First-principles data

CdZn<sub>4</sub>S<sub>4</sub>Se (space group R3m), (11-20) facet, 7.9 Å slab / PBE / valence band maximum below the vacuum level: 5.9 eV
YLuN2 (space group P4/mmm), (110) surface, 4.7 Å film / LAK / valence band maximum below the vacuum level: 3.0 eV
NaCl-type SnSe, (0 0 1) facet, 14.9 Å slab / PBEsol / valence band maximum below the vacuum level: 4.1 eV; vs measured: SnSe (orthorhombic (GeS-type, Pnma)): ionisation energy 4.92 eV ((100) face, XPS secondary cut-off)
cubic SrF<sub>2</sub>, (3 1 1) facet, 10.6 Å slab / r²SCAN / valence band maximum below the vacuum level: 7.2 eV; vs measured: SrF2 (Fm-3m): ionisation energy 10.96 eV (printed as work function, Fermi energy plus half the gap)
α-quartz SiO<sub>2</sub> (space group P3<sub>2</sub>21), (0001) facet, 9.1 Å slab / r²SCAN / valence band maximum below the vacuum level: 8.7 eV; vs measured: SiO2 (amorphous): ionisation energy 9.4 eV
4H-SiC (space group P63mc), (10-10) surface, 5.3 Å film, hydrogen-capped / LDA / valence band maximum below the vacuum level: 5.3 eV
YInTeSe (space group R3m), (11-20) surface, 8.4 Å film / PBEsol / valence band maximum below the vacuum level: 4.2 eV
gray tin (Sn), (1 1 1) facet, 11.3 Å layer with hydrogen surface passivation / r2SCAN+rVV10 / valence band maximum below the vacuum level: 4.7 eV
wurtzite MgSe (space group P63mc), (10-10) surface, 14.6 Å film / PBEsol / valence band maximum below the vacuum level: 6.2 eV
zincblende AlAs (space group F-43m), (1 1 0) facet, 8.1 Å slab / HSE06@PBE / valence band maximum below the vacuum level: 5.8 eV; vs measured: AlAs (F-43m): ionisation energy 6 eV
Ag<sub>2</sub>S (space group P4<sub>3</sub>2<sub>1</sub>2), (1 0 0) facet, 8.9 Å slab / r²SCAN / valence band maximum below the vacuum level: 5.7 eV
VMoO<sub>5</sub> (space group P4/n), free-standing 2D crystal, 2-layer slab / r2SCAN+D3(BJ) / valence band maximum below the vacuum level: 6.4 eV
SnGe<sub>2</sub>S<sub>3</sub> (space group P3m1), (11-20) facet, 5.8 Å slab / HSE06 / valence band maximum below the vacuum level: 4.6 eV
TiSnS<sub>4</sub> (space group Imma), (1 1 0) facet, 7.5 Å slab / PBEsol / valence band maximum below the vacuum level: 6.1 eV
WMoS<sub>4</sub> (space group Cm), free-standing 2D crystal, 1-layer-thick film / HSE06@PBE / valence band maximum below the vacuum level: 6.0 eV
CdGeI<sub>4</sub> (space group Pm), free-standing 2D crystal, 1-layer-thick film / LDA / valence band maximum below the vacuum level: 6.1 eV
MoTe4Br (space group P-1), sheet, 2 layers / HSE06 / valence band maximum below the vacuum level: 5.3 eV
RbInTe<sub>2</sub>, slab cut parallel to the (101) plane, approximately 8 Å thick / PBEsol / valence band maximum below the vacuum level: 4.6 eV
AlB<sub>2</sub>P<sub>2</sub>Sb (space group P3m1), (11-20) facet, 7.2 Å slab / PBE+D3(BJ) / valence band maximum below the vacuum level: 4.9 eV
BiSbSe3 (space group R3m), sheet, 3 layers / r2SCAN+D4 (remark: doubtful) / valence band maximum below the vacuum level: 5.3 eV
PbSe (space group Cmcm), free-standing 2D crystal, 1-layer-thick film / rev-vdW-DF2 / valence band maximum below the vacuum level: 4.7 eV
PbSbAsO6 (space group P312), (11-20) surface, 10.3 Å film / LDA / valence band maximum below the vacuum level: 7.4 eV
w-AlN, (11-20) facet, 7.8 Å slab / PBE / valence band maximum below the vacuum level: 5.6 eV; vs measured: AlN (P63mc): ionisation energy 9.5 eV (air-exposed epitaxial film, unchanged after sputter and anneal, synchrotron ARUPS)
GaBi, slab cut parallel to the (110) plane, ~9 Å thick, outermost Bi replaced by Sb / r²SCAN / valence band maximum below the vacuum level: 4.6 eV
antifluorite K<sub>2</sub>Se, (1 1 1) facet, 8.6 Å slab / LDA / valence band maximum below the vacuum level: 3.6 eV
t-ZrO<sub>2</sub>, (1 0 0) facet, 7.2 Å slab / PBEsol / valence band maximum below the vacuum level: 5.9 eV
MgZn<sub>2</sub>S<sub>2</sub>Se (space group P3m1), (11-20) facet, 7.9 Å slab / HSE06@PBE / valence band maximum below the vacuum level: 6.8 eV
In<sub>2</sub>SSe<sub>2</sub>, free-standing 2D crystal / PBE (remark: doubtful) / valence band maximum below the vacuum level: 6.2 eV
MgZn2S3 (space group R3m), (11-20) surface, 7.7 Å film / HSEsol / valence band maximum below the vacuum level: 7.0 eV
GaAlO<sub>3</sub> (space group R3c), (11-20) facet, 7.3 Å slab / PBE+D3(BJ) / valence band maximum below the vacuum level: 7.1 eV
Li<sub>2</sub>NbBiO<sub>6</sub> (space group R-3), (11-20) facet, 7.8 Å slab / PBEsol / valence band maximum below the vacuum level: 7.0 eV
MoS<sub>2</sub>, free-standing 2D crystal / HSE06@PBE / valence band maximum below the vacuum level: 6.1 eV